DFT results

formula & symmetry & case & functional & remark & result & observed \\
\hline
triiron tetraselenide (Fe3Se4) & C2/m & no spin & PBEsol & - & volume 15.0 Å³ per atom & Fe3Se4 (C2/m): volume = 17.70 Å³/atom (diffraction) \\
Ca6SiGeO2 & Imm2 & +2.4% uniaxial strain along [100] & HSE06@PBE & - & calculated smallest direct gap 0.733 eV & unstrained Ca6SiGeO2 (alloy, Pnma): band gap = 0.84 eV (diffuse reflectance) \\
Cs2Al2Br3Cl3 & Fmm2 & on the lattice of Cs2Tl2Br3Cl3 & LDA & doubtful: a control may not isolate what it is meant to, or may not be quite as described & electron effective mass 0.46 electron masses & - \\
MoSSe & - & two-dimensional (2D) nanosheet, +2.4% uniaxial strain along a shortest lattice vector & Stillinger-Weber (force field) & without LO-TO splitting & highest zone-center phonon 490 cm⁻¹ & - \\
Mg2GeSe6S & - & two-dimensional (2D) nanosheet & HSE06@PBE & - & electron affinity 4.36 eV & - \\
Sn5MgO6 & P4mm & +1.6% biaxial strain in the (001) plane, other dimensions held & r²SCAN+D3(BJ) & - & hole mass (harmonic mean over directions) 1.434 m_e; energy relative to the unstrained cell 4.854 meV/atom; mean in-plane stress, positive in tension 3.028 GPa & - \\
2H-WTe2 & P63/mmc & -0.75% uniaxial strain along [1-100] & rVV10 & - & lowest optical phonon at the zone centre (negative if imaginary) 20.89 cm⁻¹ & - \\
KYHf2O6 & I-42m & - & PBE+U & - & electron effective mass 1.39 electron masses & - \\
Mo2FeB2 & P4/mbm & +2% uniaxial strain along [100] & PBEsol & - & density of states within about 0.2 eV of the Fermi level 0.541 states/eV per atom; spin polarisation near the Fermi level -30.73 %; largest spin moment on one atom 1.624 μB; energy relative to the unstrained cell 4.100 meV/atom; uniaxial stress, positive in tension 6.386 GPa & - \\
palladium monosilicide (PdSi) & P213 & - & r2SCAN & - & bulk modulus 163 GPa & - \\
Co2NiGe6 & P-3m1 & at 9 GPa & PBEsol & - & density of states within about 0.2 eV of the Fermi level 0.259 states/eV per atom & - \\
BaZrAl8 & C2/m & +3.6% uniaxial strain along [010] & r2SCAN & - & longest distance from Al to its first shell of neighbours 3.285 Å; mean transverse strain -1.059 % & - \\
Zr6Co7Al16 & Fm-3m & -0.5% uniaxial strain along [001] & PBEsol & - & density 5.429 g/cm³; mean distance to the nearest neighbour 2.513 Å; shortest distance from Zr to its first shell of neighbours 2.807 Å; longest distance from Zr to its first shell of neighbours 3.343 Å; mean transverse strain 0.309 % & - \\
BiSbSe3 & Cm & - & HSE06+D3(BJ) & doubtful: the step to a band edge, which was taken from another method's bands, may not hold here & calculated band gap 0.64 eV & - \\
SnGeBi4Se8 & - & two-dimensional (2D) nanosheet & r2SCAN & doubtful: the gap is so narrow that the bands may be crossed or inverted & calculated smallest direct gap 0.371 eV & - \\
B1 sodium bromide & - & - & r2SCAN & - & volume 26.0 Å³ per atom & volume = 26.65 Å³/atom (305 K, diffraction) \\
NiCuAl3 & P3m1 & - & LAK & - & density of states within about 0.2 eV of the Fermi level 0.189 states/eV per atom & - \\
Sr2Cu2CrO5 & Immm & - & r2SCAN & - & magnetic moment 0.00 μB per atom & - \\
mercury chromium sulfide (HgCr2S4) & Fd-3m & - & LAK & - & volume 20.4 Å³ per atom & - \\
Ga5AlP6 & P3m1 & +6.75% shear strain between [0001] and [1-100] & PBEsol & - & hole mass (harmonic mean over directions) 0.229 m_e; energy relative to the unstrained cell 12.60 meV/atom; shear stress 2.909 GPa & - \\
TiTaNi2Si4 & P2/m & - & r2SCAN & doubtful: it includes the strain energy of another functional's geometry & formation energy -0.40 eV per atom & - \\
H2NbBiO6 & R-3 & - & PBE & - & volume 9.9 Å³ per atom & - \\
ZrSiC2 & P63mc & - & MACE-MPA-0 (machine-learned potential) & - & elastic constant C44 23.24 GPa & - \\
IrCoNi2Si8 & P2/m & - & SevenNet-l3i5 (machine-learned potential) & - & formation energy -0.43 eV per atom & - \\
NbW3 & Cmmm & - & PW91 & - & calculated band gap 0.00 eV & - \\
rock-salt zirconium monocarbide & Fm-3m & - & rSCAN & - & volume 13.0 Å³ per atom & volume = 12.98 Å³/atom (298 K, diffraction) \\
B2 AlPd & - & +0.8% uniaxial strain along [110] & MEAM (force field) & - & volume 13.3 Å³ per atom & - \\
WSiC2 & P3m1 & - & PBEsol & - & density of states within about 0.4 eV of the Fermi level 0.335 states/eV per atom & - \\
Zr2GeSiO8 & I-4 & +1.5% biaxial strain in the (110) plane & PBE & - & lattice constant c 10.82 Å; density 5.359 g/cm³; mean distance to the nearest neighbour 1.802 Å; shortest distance from Si to its first shell of neighbours 1.673 Å; longest distance from Si to its first shell of neighbours 1.684 Å; strain normal to the (110) plane -1.126 % & - \\
BFO (BiFeO3) & R3c & - & PBE & not the ground state; doubtful & volume 12.4 Å³ per atom & volume = 12.48 Å³/atom (diffraction) \\
epsilon-iron monosilicide & - & - & PBEsol & doubtful: the gap is so narrow that the bands may be crossed or inverted & calculated band gap 0.13 eV & band gap = 0.06 eV (B20, approximate value) \\
TiHfCN & P4/mmm & +2% biaxial strain in the (001) plane, other dimensions held & PET-MAD-S 1.6 (machine-learned potential) & without LO-TO splitting & highest zone-center phonon 632 cm⁻¹ & - \\